Simulation summary

We ran HSE06@PBE on Na3AuH4O4 [Cm] and found that its calculated minimum direct band gap is 1.330 eV.
When LaSiGeTaO8 [I-4m2, #119] ((100) biaxial strain, ε = -1.5%) is calculated with AM05, the calculated minimum direct band gap is 3.265 eV.
We ran PBE0@PBE on BN [F-43m, #216] (pressurized to 4.5 GPa) and found that its calculated minimum direct band gap is 11.39 eV. Experimentally, BN (hexagonal (layered), P63/mmc) has a smallest direct gap of 6.42 eV (film, 300 K, photocurrent excitation spectroscopy).
When an isolated sheet of SnO is calculated with HSEsol, the calculated minimum direct band gap is 4.005 eV.
We ran r²SCAN on GeSc2SeTe3 [Imm2, #44] and found that its calculated minimum direct band gap is 0.710 eV.
When NaLiO8Cl2 [Amm2, #38] ((100) biaxial strain, ε = -1.2%) is calculated with HSE03, the calculated minimum direct band gap is 7.459 eV.
We ran HSE06@PBE on CsO3Cl [Pmn2_1, #31] ((100) biaxial strain, ε = +3%) and found that its calculated minimum direct band gap is 7.055 eV.
We ran HSEsol on GeSi2O6 [C222, #21] (ε = +1.5% along [010], all other strain components zero) and found that its calculated minimum direct band gap is 6.082 eV.
When InGaN2 [Pmn21] (-1% biaxial strain in the (001) plane) is calculated with PBE0@PBE, the calculated minimum direct band gap is 1.990 eV. In experiments on In0.5Ga0.5N (alloy, wurtzite, P63mc), the band gap is 1.75 eV (film, 295 K, optical absorption).
When NaZnHCl2 [Pmmm, #47] is calculated with HSE06@PBE, the calculated minimum direct band gap is 4.815 eV.
We ran GGA-PBEsol on SbFeO3 [R3c, #161] ([11-20], [0001] shear strain component = +1.5%) (remark: doubtful) and found that its calculated minimum direct band gap is 0.993 eV.
We ran HSE on Ba3ZrSn2O9 [P4/mmm, #123] (in the Ba3ZrTi2O9 lattice) and found that its calculated minimum direct band gap is 4.434 eV.
When MgZnSe2 [P3m1] (+2.25% uniaxial strain along [0001], other dimensions held) is calculated with PBEsol+D3, the calculated minimum direct band gap is 1.699 eV.
We ran GGA-PBE on monoclinic HfO2 [P21/c] and found that its calculated minimum direct band gap is 4.102 eV. Experiment gives it a smallest direct gap of 5.61 eV (monoclinic, powder, 300 K, diffuse reflectance).
We ran optB88-vdW on ordered GaSe0.625S0.375 [Cm, #8] ((100) biaxial strain, ε = -1.2%) and found that its calculated minimum direct band gap is 1.518 eV.
We ran GW (G0W0@PBE) on rock-salt BaO [Fm-3m, #225] and found that its calculated minimum direct band gap is 3.114 eV. As measured, it has a smallest direct gap of 3.98 eV (NaCl type, single crystal, 2 K, direct gap at X point).
When zinc-blende AlAs [F-43m] (+0.75% uniaxial strain along [111]) is calculated with HSE06@PBE, the calculated minimum direct band gap is 2.705 eV. In the lab, unstrained AlAs (F-43m) shows a smallest direct gap of 3.0 eV (298 K).
When ordered Sn0.5Ge0.25Si0.25 [P-4m2, #115] (+1% [110] uniaxial strain) is calculated with PBE0, the calculated minimum direct band gap is 1.174 eV.
When ordered Ga0.5Al0.5N [R-3m, #166] (pressurized to 12 GPa) is calculated with WC, the calculated minimum direct band gap is 3.154 eV.
We ran GGA-PBE on K2Ge2Se5 [P2_1/m, #11] ([001], [010] shear strain component = +6.75%) and found that its calculated minimum direct band gap is 1.798 eV.
We ran SCAN on ZnSnO3 [R3m, #160] and found that its calculated minimum direct band gap is 0.357 eV. Experimentally, ZnSnO3 (R-3) has a band gap of 3.7 eV (powder, optical absorption).
When Ge2Bi2Te5 [Cm, #8] ((100) biaxial strain, ε_∥ = +2%, ε_⊥ = 0) is calculated with PBE0@PBE (remark: doubtful: the step to a band edge, which was taken from another method's bands, may not hold here), the calculated minimum direct band gap is 1.288 eV.
When K4P3Br3 [Cm] (at 1.5 GPa) is calculated with HSE06@PBE, the calculated minimum direct band gap is 2.344 eV.
When GaAlAsSb [P3m1, #156] is calculated with GGA-PBEsol, the calculated minimum direct band gap is 0.355 eV.